With r2SCAN, we obtain for MoNb4PSi2 in No. 140 a computed band gap of 0.0 eV.
Calculations on AgSi2As3 in Cc with HSE06+D3 yield a computed band gap of 0.6 eV.
Calculations on ordered Hg0.5Zn0.5Se in No. 122 with HSE06 yield a computed band gap of 0.9 eV.
Calculations on Be4O7Se in No. 1 with HSE06 yield a computed band gap of 5.7 eV.
With HSE06, we obtain for BiHfO4SSb in No. 14 a computed band gap of 2.0 eV.
Calculations on SrPo in Fm-3m with HSE06 yield a computed band gap of 2.2 eV.
Calculations on TiGeO4 in Cmmm with HSE06 yield a computed band gap of 3.0 eV.
Calculations on stolzite (O4PbW) with HSE06 yield a computed band gap of 4.4 eV. In the lab, it shows an optical gap of 3.8 eV (Urbach fit of room-temperature absorption edge).
With HSE06 with spin-orbit coupling, we obtain for PbSe in No. 63 a computed band gap of 0.8 eV. Experimentally, PbSe (phase not stated) has a band gap of 0.27 eV (300 K, at L point).
With HSEsol, we obtain for ordered In0.5Ga0.5Te in No. 140 a computed band gap of 0.0 eV.
With HSE06, we obtain for CeCuS2 in No. 14 a computed band gap of 2.1 eV.
With HSE06, we obtain for BaLaGaO4 in P212121 a computed band gap of 5.7 eV.
Calculations on AlBa2BiO6 in No. 225 with QSGW yield a computed band gap of 2.7 eV.
Calculations on Ag2GeHgS2Te2 in No. 5 with r2SCAN+rVV10 yield a computed band gap of 0.4 eV.
Calculations on Al2N4SnZn in No. 111 with an optimally tuned hybrid with spin-orbit coupling yield a computed band gap of 3.1 eV.
With HSE06, we obtain for MoSe2 in No. 186 a computed band gap of 1.4 eV. Experimentally, MoSe2 (P63/mmc) has a band gap of 1.1 eV (n-type).